Computed values

SG4 predicts that NTaV3 (Pm-3m) (remark: without LO-TO splitting) has a top zone-centre optical mode of 655 1/cm.
r2SCAN gives rock salt BrNa (Fm-3m) (under +2.25% shear between [110] and [001]) (remark: without LO-TO splitting) a top zone-centre optical mode of 140 1/cm. As measured, BrNa (Fm-3m) has a highest zone-centre phonon of 135 cm⁻¹ (film, far-infrared transmission).
GFN1-xTB (tight binding) gives Nb7Mo (I4/mmm) (remark: without LO-TO splitting) a top zone-centre optical mode of 176 1/cm.
PBEsol gives Br6PbRbTl (P312) ((11-20) biaxial strain, ε_∥ = +1.5%, ε_⊥ = 0) (remark: without LO-TO splitting) a top zone-centre optical mode of 142 1/cm.
SevenNet-l3i5 (machine-learned potential) gives CaLuNO (Pmma) (remark: without LO-TO splitting) a top zone-centre optical mode of 561 1/cm.
optB88-vdW gives ordered Sn0.5Ge0.5Se2 (C2/m) (biaxially strained by -0.75% in the (100) plane) (remark: without LO-TO splitting) a top zone-centre optical mode of 245 1/cm.
r2SCAN predicts that HfIn5 (Cmmm) (remark: without LO-TO splitting) has a top zone-centre optical mode of 152 1/cm.
HSE06 gives Ag4IrCu (I422) (remark: without LO-TO splitting) a top zone-centre optical mode of 259 1/cm.